Relaxed structures from a DFT study of Ca on La's site in La2O3 (Ia-3)

They can include metastable forms and reference structures, such as a clean host or a free molecule. Learned potentials proposed many of the starting structures, and made any amorphous part.

A periodic cell (CaLa31O48, charge -1), relaxed in r2SCAN with forces of up to 0.11 eV/Å left:
80
Lattice="0 0 -11.3787 0 11.3787 0 11.3787 0 0" pbc="T T T"
La 8.573 2.478 -11.373
O 4.113 1.465 -10.212
O 7.28 4.228 -10.224
O 1.585 7.157 -10.229
O 9.78 9.902 -10.223
O 10.226 1.59 -9.905
O 1.165 4.115 -9.915
O 6.851 7.277 -9.92
O 4.536 9.802 -9.913
O 7.151 1.15 -9.798
O 4.23 4.535 -9.786
O 9.913 6.847 -9.801
O 1.47 10.225 -9.789
La 5.698 2.848 -8.876
La 0.002 8.577 -8.904
La 3.149 11.371 -8.553
La 8.897 11.374 -8.578
La 2.509 5.698 -8.533
La 8.206 5.687 -8.544
La 11.376 2.83 -8.227
La 5.691 8.539 -8.208
O 1.466 1.165 -7.266
O 9.917 4.528 -7.281
O 4.229 6.85 -7.276
O 7.151 10.22 -7.283
O 4.531 1.594 -7.155
O 6.85 4.105 -7.154
O 1.154 7.278 -7.157
O 10.223 9.794 -7.156
O 7.276 7.149 -6.854
O 4.101 9.918 -6.853
O 9.8 1.464 -6.849
O 1.593 4.229 -6.847
La 5.69 0.003 -5.691
La 2.845 2.508 -5.682
La 8.539 3.171 -5.695
La 5.689 5.69 -5.691
La 11.377 5.688 -5.69
La 2.834 8.207 -5.699
La 8.529 8.87 -5.697
La 0.002 11.377 -5.695
O 7.28 1.462 -4.527
O 4.101 4.229 -4.532
O 9.783 7.148 -4.54
O 1.579 9.912 -4.536
O 1.152 1.58 -4.225
O 10.216 4.095 -4.229
O 4.522 7.277 -4.233
O 6.841 9.785 -4.232
O 4.223 1.155 -4.102
O 7.149 4.524 -4.107
O 1.46 6.853 -4.104
O 9.912 10.217 -4.121
La 5.682 2.836 -3.175
La 11.376 8.549 -3.156
La 8.87 5.684 -2.851
La 2.477 0.002 -2.802
La 3.172 5.69 -2.841
La 8.225 11.376 -2.829
La 11.377 2.806 -2.482
La 5.684 8.527 -2.511
O 9.901 1.159 -1.597
O 1.465 4.535 -1.577
O 7.149 6.841 -1.595
O 4.227 10.223 -1.59
O 6.846 1.579 -1.468
O 4.525 4.102 -1.465
O 10.214 7.262 -1.468
O 1.158 9.779 -1.48
O 1.59 1.475 -1.153
O 9.791 4.223 -1.155
O 4.092 7.154 -1.161
O 7.262 9.911 -1.165
La 5.685 0 -0.006
Ca 11.376 0 -0.002
La 2.832 3.153 -0.003
La 5.685 5.691 -0.004
La 11.375 5.689 0
La 8.55 8.223 -0.001
La 2.806 8.907 -0.004

A periodic cell (CaLa31O48, charge +1), relaxed in r2SCAN with forces of up to 0.24 eV/Å left:
80
Lattice="0 0 -11.3787 0 11.3787 0 11.3787 0 0" pbc="T T T"
La 0.003 5.674 -11.37
La 8.525 8.249 -11.377
La 3.115 8.665 -11.326
O 1.365 10.195 -10.509
O 4.111 1.46 -10.223
O 7.284 4.223 -10.21
O 1.623 7.149 -10.197
O 9.744 9.952 -10.196
O 10.153 1.667 -9.892
O 1.161 4.111 -9.903
O 6.826 7.275 -9.925
O 4.544 9.796 -9.868
O 7.132 1.158 -9.814
O 4.241 4.539 -9.801
O 9.935 6.901 -9.759
La 11.35 8.562 -8.979
La 5.698 2.854 -8.876
La 3.227 0.049 -8.548
La 8.871 0.022 -8.546
La 2.521 5.687 -8.518
La 8.208 5.686 -8.533
La 11.362 2.835 -8.213
La 5.705 8.519 -8.17
O 1.456 1.064 -7.344
O 9.914 4.529 -7.286
O 4.219 6.865 -7.252
O 7.158 10.217 -7.265
O 4.486 1.529 -7.204
O 6.848 4.096 -7.157
O 1.151 7.318 -7.176
O 10.276 9.794 -7.185
O 4.059 9.937 -6.859
O 9.835 1.446 -6.798
O 1.584 4.21 -6.835
O 7.3 7.146 -6.84
La 2.827 2.492 -5.694
La 8.544 3.167 -5.692
La 5.689 5.68 -5.696
La 11.377 5.7 -5.723
La 2.824 8.222 -5.67
La 8.563 8.88 -5.717
La 0.021 11.355 -5.67
La 5.69 11.356 -5.688
O 4.098 4.191 -4.564
O 7.255 1.453 -4.55
O 9.85 7.204 -4.492
O 6.861 9.779 -4.264
O 1.596 9.901 -4.291
O 1.179 1.575 -4.236
O 10.214 4.131 -4.247
O 4.507 7.26 -4.25
O 4.2 1.132 -4.072
O 7.155 4.531 -4.1
O 1.437 6.856 -4.101
O 9.937 10.188 -4.097
La 5.691 2.838 -3.188
La 11.322 8.473 -3.17
La 8.21 0.008 -2.857
La 3.169 5.639 -2.881
La 2.549 0.083 -2.753
La 8.868 5.689 -2.845
La 5.726 8.508 -2.571
La 11.37 2.855 -2.524
O 9.859 1.22 -1.648
O 1.452 4.563 -1.573
O 7.178 6.855 -1.599
O 4.209 10.133 -1.573
O 6.82 1.573 -1.476
O 4.517 4.066 -1.482
O 10.238 7.294 -1.44
O 1.54 1.515 -1.179
O 9.786 4.255 -1.16
O 4.176 7.062 -1.23
O 7.264 9.919 -1.189
O 1.153 9.861 -0.618
La 5.713 0.012 -0.021
Ca 11.154 0.257 -0.019
La 8.518 2.531 -0.015
La 2.818 3.169 -0.004
La 5.736 5.632 -0.033

A periodic cell (CaLa31O48, atomic moments summing to 0.9 μB), relaxed in r2SCAN with forces of up to 0.11 eV/Å left:
80
Lattice="0 0 -11.3787 0 11.3787 0 11.3787 0 0" pbc="T T T"
La 8.57 2.486 -11.375
O 4.106 1.467 -10.221
O 7.276 4.22 -10.227
O 1.58 7.155 -10.231
O 9.779 9.897 -10.22
O 10.213 1.598 -9.898
O 1.157 4.115 -9.914
O 6.847 7.279 -9.918
O 4.522 9.803 -9.916
O 7.153 1.15 -9.797
O 4.23 4.53 -9.788
O 9.909 6.854 -9.801
O 1.474 10.226 -9.789
La 5.689 2.839 -8.868
La 0.004 8.575 -8.899
La 8.893 11.373 -8.574
La 3.153 0.004 -8.546
La 2.511 5.697 -8.54
La 8.204 5.69 -8.542
La 11.372 2.835 -8.22
La 5.685 8.542 -8.212
O 1.458 1.165 -7.268
O 9.912 4.531 -7.28
O 4.223 6.857 -7.274
O 7.155 10.226 -7.284
O 6.848 4.107 -7.156
O 1.152 7.285 -7.161
O 10.227 9.796 -7.159
O 4.525 1.592 -7.148
O 9.793 1.468 -6.853
O 1.588 4.237 -6.852
O 7.269 7.154 -6.858
O 4.098 9.918 -6.853
La 5.687 0.001 -5.692
La 11.373 0.004 -5.692
La 2.837 2.515 -5.689
La 8.535 3.175 -5.692
La 5.687 5.692 -5.693
La 11.372 5.693 -5.693
La 2.835 8.213 -5.689
La 8.536 8.867 -5.7
O 7.273 1.465 -4.53
O 4.102 4.228 -4.527
O 9.781 7.148 -4.531
O 1.574 9.916 -4.527
O 1.149 1.587 -4.226
O 10.219 4.101 -4.223
O 4.523 7.274 -4.229
O 6.847 9.787 -4.236
O 4.217 1.156 -4.101
O 7.146 4.526 -4.106
O 1.457 6.854 -4.104
O 9.909 10.218 -4.115
La 5.685 2.839 -3.169
La 11.372 8.546 -3.161
La 2.479 0.009 -2.81
La 8.216 0.001 -2.836
La 3.163 5.692 -2.842
La 8.859 5.686 -2.844
La 11.37 2.809 -2.489
La 5.678 8.541 -2.517
O 9.894 1.165 -1.599
O 1.46 4.531 -1.582
O 7.139 6.852 -1.594
O 4.216 10.23 -1.585
O 6.849 1.58 -1.468
O 4.524 4.108 -1.465
O 10.212 7.265 -1.468
O 1.151 9.792 -1.48
O 1.586 1.482 -1.161
O 9.788 4.224 -1.155
O 4.091 7.161 -1.156
O 7.261 9.915 -1.164
Ca -0.001 0.003 -0.001
La 5.685 0.004 -0.004
La 2.828 3.165 -0.003
La 5.686 5.692 0.001
La 11.372 5.689 -0.002
La 8.542 8.218 -0.004
La 2.8 8.897 -0.006

A periodic cell (CaLa31O48, charge +2, atomic moments summing to 0.9 μB), relaxed in r2SCAN with forces of up to 0.79 eV/Å left:
80
Lattice="0 0 -11.3787 0 11.3787 0 11.3787 0 0" pbc="T T T"
Ca 11.089 0.291 -11.365
La 2.829 3.181 -11.376
La 3.162 8.64 -11.29
O 1.403 10.283 -10.375
O 4.091 1.46 -10.221
O 7.279 4.226 -10.206
O 1.611 7.18 -10.203
O 9.77 9.96 -10.21
O 10.12 1.691 -9.886
O 1.16 4.119 -9.915
O 6.825 7.273 -9.935
O 4.559 9.792 -9.864
O 7.119 1.163 -9.818
O 4.229 4.544 -9.818
O 9.927 6.897 -9.769
La 5.689 2.858 -8.88
La 11.324 8.526 -8.933
La 3.233 0.049 -8.521
La 8.854 0.024 -8.548
La 2.516 5.688 -8.525
La 8.205 5.688 -8.532
La 11.36 2.837 -8.22
La 5.714 8.519 -8.169
O 1.459 1.074 -7.339
O 9.91 4.521 -7.29
O 4.213 6.863 -7.26
O 7.157 10.223 -7.266
O 4.488 1.541 -7.202
O 6.838 4.094 -7.162
O 1.137 7.31 -7.175
O 10.264 9.793 -7.187
O 1.587 4.216 -6.856
O 9.824 1.442 -6.813
O 7.293 7.145 -6.846
O 4.066 9.934 -6.848
La 2.824 2.515 -5.708
La 8.535 3.161 -5.701
La 0.001 5.677 -5.734
La 5.686 5.68 -5.697
La 2.832 8.21 -5.676
La 8.546 8.882 -5.724
La 0.011 11.37 -5.68
La 5.699 11.364 -5.693
O 4.096 4.2 -4.564
O 7.26 1.456 -4.547
O 9.844 7.19 -4.512
O 4.504 7.257 -4.25
O 6.853 9.787 -4.262
O 1.595 9.901 -4.308
O 1.189 1.579 -4.239
O 10.219 4.115 -4.244
O 4.204 1.145 -4.084
O 7.163 4.535 -4.105
O 1.435 6.844 -4.118
O 9.928 10.19 -4.115
La 5.698 2.853 -3.195
La 11.308 8.461 -3.228
La 8.206 0.008 -2.857
La 3.165 5.636 -2.885
La 8.859 5.689 -2.851
La 2.578 0.083 -2.829
La 5.715 8.515 -2.579
La 11.353 2.847 -2.539
O 9.854 1.226 -1.646
O 1.452 4.529 -1.58
O 7.184 6.87 -1.607
O 4.165 10.123 -1.563
O 6.807 1.571 -1.482
O 4.511 4.066 -1.487
O 10.262 7.327 -1.446
O 1.53 1.465 -1.18
O 9.786 4.266 -1.168
O 4.177 7.065 -1.218
O 7.245 9.923 -1.189
O 1.201 9.975 -0.411
La 5.704 0.019 -0.016
La 8.493 2.547 -0.026
La 5.748 5.625 -0.047
La 0.007 5.676 -0.007
La 8.516 8.257 -0.006

A periodic cell (CaLa31O48, charge -1), relaxed in r2SCAN with forces of up to 0.13 eV/Å left:
80
Lattice="0 0 -11.3787 0 11.3787 0 11.3787 0 0" pbc="T T T"
La 2.851 3.156 -11.37
La 5.679 5.691 -11.377
La 8.531 8.208 -11.375
La 0.031 0.01 -11.348
La 5.657 0.014 -11.346
La 2.852 8.901 -11.341
O 4.108 1.487 -10.245
O 7.274 4.229 -10.229
O 1.587 7.156 -10.218
O 9.796 9.92 -10.225
O 10.211 1.592 -9.915
O 1.156 4.106 -9.917
O 6.85 7.27 -9.92
O 4.555 9.79 -9.922
O 7.158 1.156 -9.787
O 4.216 4.533 -9.79
O 9.923 6.855 -9.795
O 1.469 10.223 -9.793
La 5.66 2.814 -8.867
La 0.023 8.564 -8.866
La 2.51 5.693 -8.535
La 8.197 5.69 -8.54
Ca 3.19 11.376 -8.536
La 8.868 11.374 -8.537
La 0.018 2.822 -8.203
La 5.661 8.564 -8.207
O 1.469 1.162 -7.286
O 9.917 4.529 -7.276
O 4.22 6.844 -7.281
O 7.156 10.222 -7.283
O 6.849 4.11 -7.155
O 1.149 7.27 -7.154
O 10.209 9.785 -7.153
O 4.554 1.593 -7.149
O 1.591 4.224 -6.857
O 9.794 1.454 -6.849
O 7.274 7.147 -6.845
O 4.111 9.894 -6.826
La 2.846 2.476 -5.73
La 8.53 3.17 -5.701
La 0.004 5.683 -5.692
La 5.678 5.689 -5.692
La 2.848 8.221 -5.709
La 8.52 8.866 -5.686
La 0.037 11.37 -5.73
La 5.659 11.371 -5.724
O 7.276 1.466 -4.53
O 4.096 4.221 -4.539
O 9.791 7.151 -4.533
O 1.586 9.909 -4.518
O 1.15 1.574 -4.232
O 10.211 4.103 -4.23
O 4.524 7.28 -4.229
O 6.846 9.787 -4.221
O 4.221 1.15 -4.109
O 7.153 4.53 -4.108
O 1.453 6.848 -4.099
O 9.917 10.221 -4.114
La 5.68 2.841 -3.19
La 11.375 8.542 -3.173
La 3.177 5.69 -2.85
La 2.512 0.001 -2.848
La 8.863 5.692 -2.844
La 8.197 11.376 -2.844
La -0.001 2.843 -2.52
La 5.681 8.533 -2.505
O 9.917 1.163 -1.587
O 1.457 4.534 -1.595
O 7.152 6.846 -1.584
O 4.223 10.227 -1.585
O 6.848 1.592 -1.473
O 4.527 4.103 -1.468
O 10.216 7.276 -1.462
O 1.154 9.803 -1.46
O 1.583 1.469 -1.176
O 9.789 4.227 -1.161
O 4.094 7.155 -1.156
O 7.27 9.912 -1.162
La 8.525 2.508 -0.005
La 0.003 5.689 -0.001

A periodic cell (CaLa31O48, charge +1), relaxed in r2SCAN with forces of up to 0.36 eV/Å left:
80
Lattice="0 0 -11.3787 0 11.3787 0 11.3787 0 0" pbc="T T T"
La 5.685 0.011 -11.372
La 11.36 0.086 -11.377
La 2.865 3.16 -11.376
La 5.705 5.687 -11.368
La 8.542 8.22 -11.369
O 4.159 1.492 -10.269
O 7.265 4.232 -10.22
O 1.589 7.269 -10.175
O 9.852 9.926 -10.217
O 10.172 1.643 -9.936
O 1.139 4.132 -9.927
O 6.858 7.278 -9.917
O 4.484 9.778 -9.937
O 7.155 1.152 -9.787
O 4.21 4.542 -9.796
O 9.938 6.874 -9.754
O 1.221 10.895 -9.118
La 5.664 2.83 -8.868
La 11.352 8.525 -8.803
La 2.508 5.688 -8.534
La 8.198 5.689 -8.534
Ca 3.438 11.377 -8.535
La 8.871 11.377 -8.535
La 11.353 2.851 -8.266
La 5.664 8.545 -8.202
O 1.214 0.47 -7.96
O 9.938 4.502 -7.317
O 4.212 6.831 -7.272
O 7.155 10.225 -7.284
O 6.855 4.096 -7.154
O 4.477 1.598 -7.136
O 1.137 7.243 -7.141
O 10.17 9.734 -7.133
O 9.852 1.45 -6.852
O 1.589 4.106 -6.893
O 7.264 7.144 -6.849
O 4.159 9.882 -6.8
La 8.54 3.159 -5.703
La 0.009 5.662 -5.68
La 5.707 5.688 -5.699
La 2.864 8.215 -5.695
La 8.511 8.833 -5.681
La 11.362 11.288 -5.694
La 5.683 11.367 -5.7
La 2.938 2.554 -5.634
O 7.299 1.463 -4.522
O 4.094 4.207 -4.532
O 9.824 7.143 -4.522
O 1.579 9.899 -4.493
O 1.175 1.56 -4.34
O 10.218 4.096 -4.236
O 4.537 7.262 -4.23
O 6.869 9.803 -4.222
O 4.239 1.181 -4.076
O 7.162 4.525 -4.109
O 1.463 6.835 -4.094
O 9.953 10.219 -4.128
La 0.014 8.516 -3.151
La 5.728 2.843 -3.148
La 3.182 5.689 -2.845
La 8.865 5.689 -2.847
La 2.525 11.376 -2.845
La 8.219 11.377 -2.846
La 0.016 2.861 -2.541
La 5.726 8.534 -2.542
O 9.954 1.157 -1.566
O 1.464 4.541 -1.597
O 7.162 6.851 -1.58
O 4.239 10.195 -1.612
O 6.872 1.575 -1.471
O 4.537 4.115 -1.461
O 10.218 7.279 -1.454
O 1.173 9.813 -1.351
O 1.579 1.476 -1.198
O 9.824 4.234 -1.17
O 4.094 7.169 -1.157
O 7.299 9.913 -1.171
La 2.937 8.821 -0.055
La 8.513 2.542 -0.01
La 0.01 5.714 -0.01

A periodic cell (CaLa31O48, charge +3), relaxed in r2SCAN with forces of up to 0.45 eV/Å left:
80
Lattice="0 0 -11.3787 0 11.3787 0 11.3787 0 0" pbc="T T T"
La 5.663 5.673 -11.365
La 2.796 8.952 -11.358
La 0.02 0.004 -11.332
O 7.275 4.245 -10.199
O 1.626 7.169 -10.235
O 9.777 9.925 -10.221
O 4.063 0.471 -10.086
O 1.162 4.11 -9.954
O 10.227 1.591 -9.922
O 6.755 7.365 -9.939
O 4.437 10.419 -9.865
O 7.163 1.184 -9.847
O 4.215 4.32 -9.779
O 9.889 6.853 -9.807
O 1.442 10.171 -9.745
La 5.736 2.806 -8.793
La 11.376 8.545 -8.847
La 8.858 0.006 -8.546
La 2.522 5.67 -8.545
La 8.206 5.706 -8.542
La 11.371 2.849 -8.216
La 5.701 8.555 -8.154
Ca 2.945 11.265 -8.199
O 9.895 4.55 -7.288
O 4.237 6.853 -7.323
O 7.148 10.217 -7.29
O 1.394 1.199 -7.217
O 4.479 1.58 -7.172
O 6.833 4.076 -7.19
O 1.162 7.246 -7.174
O 10.206 9.805 -7.158
O 9.765 1.477 -6.864
O 1.591 4.239 -6.878
O 7.213 7.204 -6.898
O 4.104 9.845 -6.782
La 11.37 0.017 -5.685
La 2.837 2.528 -5.712
La 8.535 3.183 -5.698
La 0.001 5.687 -5.7
La 5.667 5.69 -5.705
La 2.827 8.184 -5.692
La 8.539 8.863 -5.691
La 5.67 11.374 -5.707
O 7.275 1.476 -4.563
O 4.09 4.25 -4.533
O 9.788 7.151 -4.538
O 1.596 9.916 -4.526
O 1.183 1.585 -4.202
O 10.229 4.093 -4.224
O 4.527 7.261 -4.228
O 6.868 9.809 -4.245
O 4.227 1.169 -4.108
O 7.144 4.547 -4.135
O 1.454 6.844 -4.079
O 9.927 10.207 -4.118
La 5.685 2.878 -3.209
La 0.003 8.54 -3.17
La 8.279 0.032 -2.927
La 8.852 5.699 -2.857
La 2.55 11.374 -2.857
La 3.181 5.712 -2.835
La 5.705 8.507 -2.552
La 0.009 2.837 -2.533
O 9.954 1.172 -1.581
O 7.126 6.818 -1.569
O 4.291 10.212 -1.581
O 6.916 1.657 -1.519
O 4.502 4.089 -1.454
O 1.512 4.501 -1.523
O 10.207 7.294 -1.474
O 1.204 9.765 -1.435
O 9.816 4.255 -1.182
O 7.349 9.914 -1.237
O 1.633 1.449 -1.149
O 4.097 7.196 -1.116
La 5.922 0.034 -0.205
La 2.776 3.191 -0.053
La 8.592 2.573 -0.008
La 11.374 5.731 0.001
La 8.548 8.203 -0.009

A periodic cell (CaLa31O48, charge +3, atomic moments summing to 1.7 μB), relaxed in r2SCAN with forces of up to 0.30 eV/Å left:
80
Lattice="0 0 -11.3787 0 11.3787 0 11.3787 0 0" pbc="T T T"
La 0.014 0.01 -11.353
La 5.676 5.676 -11.367
O 7.29 4.258 -10.201
O 1.622 7.156 -10.236
O 9.791 9.926 -10.226
O 4.051 0.477 -10.049
O 7.128 1.184 -9.863
O 10.217 1.582 -9.927
O 1.15 4.121 -9.946
O 6.751 7.373 -9.943
O 4.221 4.318 -9.782
O 9.892 6.859 -9.805
O 4.438 10.542 -9.823
O 1.495 10.178 -9.735
La 5.756 2.841 -8.773
La 0.005 8.533 -8.845
La 2.522 5.667 -8.529
La 8.219 5.71 -8.534
La 8.863 11.375 -8.543
La 11.367 2.846 -8.21
La 5.717 8.521 -8.118
Ca 2.895 11.265 -8.136
O 9.888 4.548 -7.291
O 4.242 6.838 -7.303
O 7.145 10.213 -7.297
O 1.37 1.212 -7.187
O 4.455 1.556 -7.233
O 6.831 4.1 -7.173
O 1.163 7.257 -7.156
O 10.215 9.802 -7.163
O 9.747 1.465 -6.864
O 1.582 4.238 -6.865
O 7.228 7.182 -6.876
O 4.117 9.838 -6.815
La 11.358 0.017 -5.675
La 2.826 2.531 -5.708
La 8.535 3.181 -5.697
La 5.668 5.688 -5.683
La 11.373 5.684 -5.699
La 2.825 8.192 -5.684
La 8.546 8.851 -5.693
La 5.666 11.376 -5.719
O 7.264 1.474 -4.578
O 4.088 4.241 -4.534
O 9.775 7.143 -4.535
O 1.595 9.919 -4.525
O 6.86 9.803 -4.255
O 1.183 1.58 -4.193
O 10.222 4.085 -4.228
O 4.528 7.271 -4.224
O 4.233 1.159 -4.116
O 7.14 4.545 -4.13
O 1.448 6.832 -4.083
O 9.93 10.198 -4.122
La 5.683 2.869 -3.219
La 11.377 8.524 -3.176
La 8.292 0.035 -2.964
La 3.173 5.715 -2.853
La 8.851 5.688 -2.857
La 2.549 11.375 -2.861
La 5.711 8.511 -2.556
La 0.004 2.842 -2.55
O 9.959 1.169 -1.6
O 1.493 4.511 -1.55
O 7.125 6.829 -1.576
O 6.938 1.655 -1.535
O 4.507 4.094 -1.461
O 10.202 7.287 -1.472
O 4.296 10.216 -1.523
O 1.198 9.749 -1.433
O 7.366 9.929 -1.258
O 9.831 4.248 -1.178
O 1.654 1.43 -1.131
O 4.086 7.187 -1.114
La 5.976 0.043 -0.255
La 2.76 3.236 -0.063
La 8.605 2.579 -0.01
La 11.374 5.724 -0.006
La 8.555 8.207 -0.012
La 2.782 8.902 -0.011

A periodic cell (CaLa31O48, charge +2, atomic moments summing to 0.9 μB), relaxed in r2SCAN with forces of up to 0.72 eV/Å left:
80
Lattice="0 0 -11.3787 0 11.3787 0 11.3787 0 0" pbc="T T T"
La 5.671 5.679 -11.368
La 2.801 8.935 -11.361
La 0.013 0.001 -11.333
O 7.283 4.252 -10.198
O 1.623 7.169 -10.234
O 9.779 9.922 -10.224
O 4.055 0.504 -10.06
O 7.147 1.178 -9.867
O 10.225 1.59 -9.924
O 1.163 4.109 -9.945
O 6.744 7.375 -9.945
O 4.219 4.308 -9.785
O 9.891 6.85 -9.813
O 4.421 10.495 -9.84
O 1.448 10.18 -9.742
La 5.76 2.818 -8.787
La 11.377 8.539 -8.846
La 8.862 0.006 -8.541
La 2.523 5.666 -8.545
La 8.198 5.712 -8.546
La 11.359 2.857 -8.205
Ca 2.896 11.26 -8.173
La 5.698 8.539 -8.145
O 9.892 4.561 -7.287
O 4.238 6.843 -7.32
O 7.136 10.217 -7.3
O 1.378 1.214 -7.202
O 4.463 1.56 -7.201
O 6.829 4.088 -7.177
O 1.17 7.246 -7.167
O 10.206 9.809 -7.157
O 9.765 1.474 -6.86
O 1.585 4.239 -6.873
O 7.205 7.205 -6.898
O 4.099 9.846 -6.805
La 11.364 0.018 -5.682
La 2.823 2.525 -5.703
La 8.544 3.187 -5.702
La -0.001 5.686 -5.697
La 5.665 5.693 -5.694
La 2.827 8.178 -5.688
La 8.536 8.866 -5.698
La 5.672 11.371 -5.71
O 7.27 1.476 -4.574
O 4.095 4.245 -4.536
O 9.787 7.152 -4.545
O 1.594 9.912 -4.528
O 1.183 1.573 -4.195
O 10.231 4.088 -4.225
O 4.528 7.263 -4.221
O 6.861 9.81 -4.246
O 4.233 1.163 -4.118
O 7.144 4.549 -4.137
O 1.456 6.836 -4.085
O 9.928 10.2 -4.122
La 5.686 2.874 -3.221
La 0.001 8.527 -3.176
La 8.286 0.033 -2.948
La 8.857 5.697 -2.857
La 2.548 11.371 -2.864
La 3.183 5.703 -2.834
La 0.019 2.84 -2.528
La 5.705 8.507 -2.542
O 9.959 1.173 -1.594
O 7.131 6.821 -1.57
O 6.927 1.661 -1.526
O 1.514 4.498 -1.527
O 10.216 7.281 -1.473
O 4.294 10.221 -1.542
O 4.509 4.079 -1.448
O 1.209 9.753 -1.431
O 9.827 4.253 -1.18
O 7.362 9.921 -1.246
O 1.65 1.434 -1.13
O 4.093 7.183 -1.122
La 5.952 0.035 -0.235
La 2.768 3.207 -0.053
La 8.603 2.579 -0.007
La 0.003 5.722 -0.002
La 8.55 8.198 -0.018

A periodic cell (CaLa31O48, charge +1), relaxed in r2SCAN with forces of up to 0.38 eV/Å left:
80
Lattice="0 0 -11.3787 0 11.3787 0 11.3787 0 0" pbc="T T T"
La 8.516 2.52 -11.371
La 2.864 3.162 -11.364
La 11.327 5.63 -11.373
La 8.55 8.236 -11.371
O 1.521 7.101 -10.277
O 4.146 1.477 -10.214
O 7.305 4.247 -10.214
O 9.988 9.928 -10.23
O 10.22 1.596 -9.943
O 1.17 4.092 -9.914
O 6.77 7.379 -9.936
O 7.147 1.114 -9.83
O 4.242 4.535 -9.789
O 9.908 6.889 -9.747
O 3.656 9.68 -9.712
O 2.152 10.01 -9.606
La 5.694 2.831 -8.86
La 0.043 8.479 -8.856
La 8.892 11.357 -8.563
La 2.524 5.687 -8.547
La 8.182 5.717 -8.518
Ca 3.273 0.194 -8.322
La 0.014 2.843 -8.204
La 5.623 8.544 -8.137
O 1.466 1.168 -7.295
O 9.906 4.547 -7.291
O 4.216 6.86 -7.264
O 7.151 10.22 -7.322
O 6.867 4.137 -7.161
O 1.15 7.259 -7.172
O 10.242 9.772 -7.192
O 4.59 1.663 -7.095
O 9.781 1.446 -6.885
O 1.594 4.235 -6.863
O 7.178 7.214 -6.881
O 4.175 9.928 -6.746
La 0.025 0.001 -5.731
La 5.708 0.021 -5.694
La 2.844 2.519 -5.701
La 8.534 3.176 -5.708
La 0 5.687 -5.7
La 5.677 5.682 -5.685
La 2.844 8.236 -5.693
La 8.532 8.881 -5.721
O 9.768 7.158 -4.56
O 7.315 1.474 -4.486
O 4.103 4.215 -4.53
O 1.569 9.92 -4.519
O 1.165 1.573 -4.233
O 10.219 4.104 -4.244
O 4.52 7.273 -4.23
O 6.883 9.802 -4.218
O 4.235 1.158 -4.08
O 7.15 4.538 -4.111
O 1.45 6.863 -4.098
O 9.901 10.229 -4.14
La 5.695 2.852 -3.185
La 11.333 8.532 -3.212
La 2.525 0.007 -2.876
La 3.162 5.653 -2.879
La 8.854 5.699 -2.861
La 8.214 11.363 -2.852
La 0.009 2.866 -2.55
La 5.72 8.523 -2.54
O 9.949 1.131 -1.552
O 1.441 4.53 -1.586
O 7.18 6.872 -1.561
O 4.209 10.147 -1.551
O 4.534 4.091 -1.465
O 10.213 7.268 -1.454
O 1.074 9.823 -1.479
O 6.791 1.549 -1.43
O 1.602 1.471 -1.189
O 9.761 4.196 -1.192
O 4.13 7.102 -1.212
O 7.259 9.937 -1.117
La 2.715 8.677 -0.26
La 0.008 0.099 -0.06
La 5.642 0.088 -0.043
La 5.703 5.674 -0.007
